Q: What does GFN1-xTB (tight binding) give for hcp copper (-0.8% (0001) biaxial strain) (remark: without LO-TO splitting)?
A: The top optical phonon is 146 cm⁻¹.

Task: estimate the PET-OMat-S (machine-learned potential) result for thortveitite-type Mg2As2O7 [C2/m] (+3% biaxial strain in the (010) plane) (remark: without LO-TO splitting).
Answer: top optical phonon 906 cm⁻¹
As measured, unstrained Mg2As2O7 (C2/m) has a highest zone-centre phonon of 1006 cm⁻¹ (powder, highest infrared absorption maximum).

Q: What does PBEsol give for Mg2ZnO3 [C2/m] (-3% biaxial strain in the (001) plane) (remark: without LO-TO splitting)?
A: The top optical phonon is 605 cm⁻¹.

Task: estimate the PBEsol result for CdTe (cadmium(II) telluride) (-0.5% axial strain in the [111] direction) (remark: without LO-TO splitting).
Answer: top optical phonon 142 cm⁻¹
Experiment gives unstrained CdTe (F-43m) a highest zone-centre phonon of 141 cm⁻¹ (Raman scattering).